Computed values

- ScHf2NbO8 (space group C2), F substituting for O (4-fold site), 1 in 16: hybrid DFT (HSE06) a 5.074 Å, cell length c 10.26 Å, d$_{avg}$ (doped site to nearest atom) 2.150 Å, change in average atomic volume -0.013 %
- Pd$_5$Cu$_3$ (space group Cmmm), Ag replacing Cu (next to 2 Cu and 10 Pd), 1 of 12 replaced: DFT (r2SCAN) a 7.468 Å, lattice parameter b 7.751 Å, cell length c 3.842 Å, average nearest-neighbor distance at the 12-coordinate dopant site 2.747 Å, change in average atomic volume 1.263 %
- V$_2$IrC, slab model of the (11$\bar{2}$0) surface, film thickness ~7 Å, plane indexed on the ordered lattice: DFT-PBEsol a 4.887 Å, lattice parameter b 6.699 Å, average nearest-neighbor distance 2.090 Å, height difference Δz between the highest and lowest atoms 5.834 Å
- Ta$_2$W$_2$S$_7$Te (space group P1), vanadium replacing Ta (4-fold site), 1 of 4 replaced: r²SCAN+D3(BJ) a 3.242 Å, lattice parameter b 5.683 Å, cell length c 13.05 Å, average nearest-neighbor distance at the 4-coordinate dopant site 2.365 Å, change in average atomic volume -0.839 %
- PtCoO2 (space group R-3m), Li substituting for Co, 1 in 7: DFT (r2SCAN) a 2.805 Å, cell length c 17.85 Å, average nearest-neighbor distance at the 6-coordinate dopant site 1.947 Å, change in average atomic volume -0.881 %
- Rh$_3$Co$_7$ (space group P$\bar{6}$m2): DFT (r2SCAN) a 2.590 Å, cell length c 20.45 Å
- anatase (titanium dioxide): DFT (r2SCAN) a 3.778 Å, cell length c 9.584 Å [experimental value: a = 3.779, c = 9.498 Å (anatase, powder XRD)]
- Na5BrI4 (space group I4/mmm), Te substituting for I (site 2 of 2), 1 in 12: hybrid DFT (HSE06) a 4.527 Å, cell length c 32.22 Å, average nearest-neighbor distance at the 6-coordinate dopant site 3.301 Å, change in average atomic volume 0.558 %